Simulation summary

## monoclinic Ni5Si2 (space group P2/m), Pt_Ni (11-fold site), 1 of 20 replaced
HSE06 results
substitution energy: -0.39 eV

## InSiS3 (space group C2/m)
r2SCAN+D3(BJ) results
electron effective mass: 0.45 m_0

## LiTlZnSe2 (space group C2/m), (110) surface, 11.6 Å film
r2SCAN results
ionisation energy: 5.47 eV

## tetragonal Cu3ScY2 (space group P4/mmm), (110) facet, 9.5 Å thick
r2SCAN results
E_surf: 1.20 J m-2

## trigonal CuAg2Co5 (space group P3m1), Cd_Ag (next to 6 Ag and 6 Co), doped with 25% cadmium
r2SCAN results
density of states within about 0.4 eV of the Fermi energy: 0.658 states/eV per atom
spin polarization around the Fermi energy: -61.27 %
total spin magnetic moment of the cell: 18.44 μ_B
maximum local spin moment: 2.087 μ_B

## monoclinic Cu2GeTe3 (space group Cm)
r2SCAN results
a-axis length: 7.316 angstrom
b-axis lattice constant: 12.65 angstrom
cell parameter along the c axis: 4.295 angstrom
mass per unit volume: 6.013 g cm⁻³
mean NN distance: 2.565 angstrom
average nearest-neighbor distance around Ge (CN = 4): 2.664 angstrom
lab value: Cu2GeTe3 (tetragonal): density 6.13 g/cm³ (X-ray density from measured cell)

## monoclinic InMg7 (space group C2/m)
mBEEF results
density of states within about 0.4 eV of the Fermi energy: 0.407 states/eV per atom

## orthorhombic InSc2N3 (space group Pmmm), V_Sc^{×} (site 2 of 3), 48-atom host supercell, chemical potentials taken from the elemental phases
PBEsol results
E_form: 9.09 eV

## orthorhombic BiPd4As3 (space group Imm2), (010) facet, 12.0 Å thick
r2SCAN+SOC results
remark: doubtful: it includes the strain energy of another functional's geometry
E_surf: 1.05 J m-2

## orthorhombic Al3Ag7 (space group Pmm2), (110) facet, 4.7 Å thick
PET-MAD-S 1.6 (machine-learned potential) results
E_surf: 0.81 J m-2

## chalcopyrite AlCuS2, Pt_Cu, 1 of 8 replaced
HSE06 results
calculated largest energy gap near the Fermi level: 1.904 eV
calculated HOMO-LUMO energy gap ΔEHL: 0.000 eV
total spin magnetic moment of the cell: 1 μ_B
maximum local spin moment: 0.516 μ_B
lab value: undoped AlCuS2 (I-42d): band gap 3.5 eV (optical absorption and thermoreflectance)

## tetragonal NiCsC2N2Br (space group I4/mmm), Ni_Br^{×}, 28-atom host supercell, chemical potentials taken from the elemental phases
HSE06 results
E_form: 4.44 eV

## KSnF3 (space group P21/m), Na substituting for K, 1 in 6
HSE06 results
substitution energy: 0.40 eV

## trigonal ordered PtS0.8Se1.2 (space group P-3m1)
r2SCAN+D3(BJ) results
a-axis length: 3.651 angstrom
cell parameter along the c axis: 26.16 angstrom

## rhombohedral TlKO2 (space group R-3m), S_O, 1 of 26 replaced
HSE06 results
calculated largest energy gap near the Fermi level: 2.044 eV
calculated HOMO-LUMO energy gap ΔEHL: 2.044 eV

## rhombohedral IrNaS2 (space group R-3m)
HSE06 results
calculated largest energy gap near the Fermi level: 2.152 eV
calculated HOMO-LUMO energy gap ΔEHL: 2.152 eV